First-principles data

Formula  Space group  Theory  Remark  Result  expt.
SrCuSb2  P4/nmm  HSE06  -  theoretical bandgap 0.00 eV  -
Ir3Rh3Pt2Al8  C2/m  r2SCAN+SOC  doubtful: it includes the strain energy of another functional's geometry  enthalpy of formation -1.04 eV atom⁻¹  -
yttrium aluminum oxide (YAl3O6)  R-3, no. 148  HSE12s  -  theoretical lowest direct band-gap energy E_dir 7.411 eV; hole effective mass (harmonic mean over directions) 1.308 m₀  -
Pt2Al3  P63/mmc  r²SCAN  -  crystal density 9.224 g/cm3; mean nearest-neighbour (NN) spacing 2.512 Å; a-axis length 3.912 Å; unit-cell parameter c 12.80 Å; mean first-shell distance ⟨R⟩ for the Al site 2.569 Å  Pt2Al3 (phase not stated): density 9.862 g/cm³ (phase stable below 1794 K, X-ray)
calcium indium oxide (CaIn5O8)  F-43m, no. 216  N12  -  enthalpy of formation -1.70 eV atom⁻¹  -
Cs3RbS2  P-4m2  LDA  -  volume per atom 39.5 Å³/atom  -
Ba2Au2Te2Se  C2/m  PBEsol  -  theoretical bandgap 0.70 eV  -
intermetallic RuAl3  P63/mmc, no. 194  r²SCAN  -  crystal density 4.963 g/cm3; mean nearest-neighbour (NN) spacing 2.521 Å; a-axis length 4.206 Å; unit-cell parameter c 7.950 Å; average distance from the Ru site to its 11 nearest neighbors 2.656 Å  -
intermetallic Pd5Ag4  C2/m, no. 12  EAM (force field)  -  lowest ω_opt(Γ) (< 0 if imaginary) 68.13 cm-1  -
triclinic WO3  -  PET-MAD-S 1.6 (machine-learned potential)  -  volume per atom 13.5 Å³/atom  volume 13.19 Å³/atom (diffraction)
K2Pd  P6/mmm  LAK  -  volume per atom 31.2 Å³/atom  -
K2PbSnGeSe4  Cm, no. 8  CAM-B3LYP  -  theoretical lowest direct band-gap energy E_dir 4.104 eV; median energy of optical excitations 7.228 eV  -